First-principles data

* Ta2C in R-3m: PET-OMAD-S (machine-learned potential) volume 13.8 A^3/atom [observed: Ta2C (P-3m1): volume = 13.77 Å³/atom (293 K, diffraction)]
* B1 KF: PET-MAD-S 1.6+D3(BJ) (machine-learned potential) volume 18.5 A^3/atom [observed: volume = 19.11 Å³/atom (diffraction)]